Simulation summary

| formula | symmetry | case | observed | functional | remark | result |
|---|---|---|---|---|---|---|
| Ag2 Mn1 S4 Sn1 | I4̄2m | - | - | r2SCAN+rVV10 | - | highest spin moment of any atom 4.323 μ_B |
| Ag1 Mn1 Sn1 Te3 | - | (001) slab, about 9 Å thick (on the ordered crystal's own axes), with S for the outermost Te | - | HSE | - | highest spin moment of any atom 4.306 μ_B |
| CeCuOTe | P4/nmm | - | - | SOGGA | - | highest spin moment of any atom 0.890 μ_B |
| Br1 H1 I1 Y1 | - | neutral hydrogen vacancy in a sheet, 36-atom cell | - | GGA-PBEsol | doubtful: differences from other cells or methods may come from unequal k-meshes, smearings or other settings | highest spin moment of any atom 0.081 μ_B |
| ferrous fluoride (FeF₂) | C2/m | (110) surface, 3.7 Å film | - | r²SCAN | not the ground state | highest spin moment of any atom 3.892 μ_B |
| O6 Ta2 V1 | P3̄1m | - | - | r2SCAN+SOC | - | highest spin moment of any atom 2.571 μ_B; maximum absolute local orbital moment 0.045 μ_B |
| Ca2RhF8 | C2/m | (001) surface, 12.7 Å film | - | r2SCAN+D3(BJ) | - | highest spin moment of any atom 0.641 μ_B |
| Co1 Cr1 Ni2 S4 | P4̄2m | - | - | HSE | doubtful | highest spin moment of any atom 2.253 μ_B |
| rubidium tetracyanoborate (RbBC₄N₄) | I4₁/a | germanium substitutional on boron, 1 in 4 | - | GGA-PBEsol | doubtful: the cell's symmetry or starting geometry may have kept it from a lower structure | highest spin moment of any atom 0.068 μ_B |
| cerium(III) bromide (CeBr₃) | P6₃/m | - | - | HISS | - | highest spin moment of any atom 0.989 μ_B |
| BaFe2B2O7 | R32 | - | - | GGA-PBEsol | not the ground state | highest spin moment of any atom 3.681 μ_B |
| CsScMnBr6 | P312 | - | - | r²SCAN | - | highest spin moment of any atom 4.610 μ_B |
| Cs1 Pr1 S2 | P6₃/mmc | - | - | HISS | - | highest spin moment of any atom 2.032 μ_B |
| Al3 Co2 Rh1(110) | P4/mmm | 6.1 Å film | - | HSE | doubtful | highest spin moment of any atom 1.535 μ_B |
| dysprosium vanadate (DyVO₄) | I4₁/amd | (110) surface, 5.0 Å film | - | HSE | - | highest spin moment of any atom 4.918 μ_B |
| Ag2 Al1 Co3(100) | C2/m | 16.2 Å film | - | GGA-PBEsol | - | highest spin moment of any atom 1.695 μ_B |
| VOF | P41212 | (001) surface, 9.1 Å film | - | HSE12 | - | highest spin moment of any atom 1.650 μ_B |
| I6 Mn2 Pb1 | C2/m | - | - | DFT-LDA | - | highest spin moment of any atom 4.751 μ_B |
| K2 Ni1 O2 | I4/mmm | - | - | r2SCAN+rVV10 | - | highest spin moment of any atom 1.325 μ_B |
| Fe2 O6 Sn1 Tl1 | R3 | arsenic substitutional on tin, 1 in 4 | - | vdW-DF | - | highest spin moment of any atom 3.727 μ_B |
| Al1 Co1 F6(101̄0) | R3̄ | 4.3 Å film | - | GGA-PBEsol | - | highest spin moment of any atom 2.912 μ_B |
| InTaO4 | C2/m | W substituting for Ta, 1 in 6 | - | HSE | doubtful: two programs disagree under PBEsol | highest spin moment of any atom 0.431 μ_B |
| Cr1 F6 Hg1 | R3̄ | - | - | LDA+U | - | highest spin moment of any atom 2.096 μ_B |
| Ca1 Cu3 Ge1 O12 Si3 | R3̄ | - | - | DFT-LDA | - | highest spin moment of any atom 0.584 μ_B |
| Ni1 O4 V1(110) | C2/c | 13.6 Å film | - | r²SCAN | - | highest spin moment of any atom 1.536 μ_B |
| FeAl2 | Fd-3m | Si substituting for Al (14-fold site), 1 in 16 | - | GGA-PBEsol | doubtful | highest spin moment of any atom 0.554 μ_B |
| Cl2 Co1 O8 | - | isolated sheet | - | PBEsol+U | - | highest spin moment of any atom 2.763 μ_B |
| barium thioaluminate (BaAl₂S₄) | P4/nbm | neutral aluminum self-interstitial, 28-atom cell | - | r²SCAN | doubtful: two programs disagree under PBEsol | highest spin moment of any atom 0.401 μ_B |
| Cs2 F6 K1 Ni1(110) | Fm3̄m | 6.3 Å film | - | HSE | - | highest spin moment of any atom 0.882 μ_B |
| M-gadolinium niobate(010) | - | 5.5 Å film | - | r²SCAN | - | highest spin moment of any atom 6.904 μ_B |
| PuBr3-type neodymium(III) bromide | - | isolated sheet, 1 layer | - | DFT-LDA | - | highest spin moment of any atom 3.389 μ_B |
| KMnF3 | I4/mcm | - | KMnF3 (Pnma): ordered moment 4.8 μB (for Mn, give or take 0.2, at 10 K, by neutron diffraction, on a powder) | AM05 | - | highest spin moment of any atom 4.479 μ_B |